Task: estimate the HSE06 result for CrAl12(001) surface (Im-3) (11.2 Å thin film).
Answer: WF 4.08 eV

Q: What does r2SCAN give for a neutral cobalt antisite on the palladium site (Co_Pd) (next to 4 Fe, 6 Ni and 2 Pd) in Fe3CoPd2Ni6 (Pm) (supercell of 24 atoms)?
A: The average outward relaxation of the first-neighbor shell around the defect is -0.047 Å and the greatest distance moved by any host atom is 0.087 Å.

Task: estimate the r2SCAN result for a neutral carbon interstitial (C_i) in TiCrIr6 (P-6m2) (supercell of 24 atoms).
Answer: greatest distance moved by any host atom 0.190 Å

Q: What does PBEsol give for Co2Pt4CuAl(010) surface (Cm) (6.8 Å thin film)?
A: The magnetic moment per atom is 0.53 μB per atom.

Q: What does PBEsol give for Mg5La4Y (P4/mmm) (remark: without LO-TO splitting)?
A: The top zone-centre optical mode is 214 cm⁻¹.

Q: What does TPSS give for a neutral antimony antisite on the gallium site (Sb_Ga) (site 5 of 5) in InGa5P3Sb3 (P1) (vs. pure elements, 24 atoms/cell) (remark: doubtful: it includes the strain energy of another functional's geometry)?
A: The defect formation energy is 1.97 eV.

Task: estimate the HSE12 result for PbTe3(100) surface (P4/nmm) (8.9 Å thin film) (remark: doubtful: it includes the strain energy of another functional's geometry).
Answer: surface energy γ 0.10 J/m²

As measured, FeP4 (C2221) has a = 5.005, b = 10.213, c = 5.53 Å (diffraction, on the paper's own axes) and a density of 4.22 g/cm³ (orthorhombic high-pressure (p), 298 K, X-ray density).
Q: What does r2SCAN give for high-pressure orthorhombic FeP4?
A: The a is 4.989 Å, the b is 10.21 Å, the lattice constant c is 5.530 Å, the crystal density is 4.241 g/cc, the average nearest-neighbor distance is 2.178 Å and the min. internuclear distance is 2.157 Å.

Q: What does HSE06 give for a neutral lanthanum self-interstitial (La_i) in NaLa2TlTe4 (P2/m) (vs. pure elements, 32 atoms/cell) (remark: doubtful: it includes the strain energy of another functional's geometry)?
A: The defect formation energy is 0.39 eV.

Task: estimate the HSE06 result for Zn5In2Te6Se2 (Cm).
Answer: cell volume per atom 29.9 Å^3/atom

Q: What does PBEsol give for TiFeSi(010) surface (Pnma) (3.9 Å thin film)?
A: The surface energy γ is 2.62 J/m².

Q: What does HSE06 give for a neutral magnesium antisite on the copper site (Mg_Cu) in SrMgCu2 (P63/mmc) (supercell of 32 atoms)?
A: The D(E) averaged from about 0.4 eV below to about 0.4 eV above E_F is 0.413 states/eV per atom.

Task: estimate the HSEsol result for MgCrF6 (R-3) (remark: doubtful).
Answer: calculated largest energy gap near the Fermi level 2.990 eV

Q: What does r2SCAN give for Ti3MoCo2Si2Ge (Pm)?
A: The formation energy per atom is -0.67 eV/atom.

Q: What does r2SCAN give for Pd substituting for Rh in RhPtCu6 (P4/mmm) (1 in 4)?
A: The D(E) averaged from about 0.4 eV below to about 0.4 eV above E_F is 0.601 states/eV per atom.

Task: estimate the LDA result for TiFe2Al (P4/mmm).
Answer: D(E) averaged from about 0.4 eV below to about 0.4 eV above E_F 1.007 states/eV per atom and highest spin magnetic moment among all atomic sites 0.370 μ_B